Computed values

- Os2BeSi, thin (110)-oriented layer, about 8 Å thick (on the ordered crystal's own axes): DFT (PBE) density of states within about 0.2 eV of the Fermi energy 0.717 states/eV per atom
- α-gadolinium metal, (0001) facet, 8.5 Å film: RPBE (remark: doubtful) density of states within about 0.2 eV of the Fermi energy 1.212 states/eV per atom, spin polarisation in the vicinity of the Fermi level 45.22 %
- Bi2MnCa in P4/nmm: r2SCAN meta-GGA (remark: not the ground state) density of states within about 0.2 eV of the Fermi energy 0.524 states/eV per atom, spin polarisation in the vicinity of the Fermi level -23.46 %, maximum local spin moment 4.147 μ_B; vs experiment: ordered moment = 3.73 μB (for Mn, at 10 K, by neutron diffraction, on a powder)
- NiCoSi4 in P4/mmm, (101) facet, 6.2 Å film: DFT (PBE) (remark: doubtful) density of states within about 0.2 eV of the Fermi energy 0.233 states/eV per atom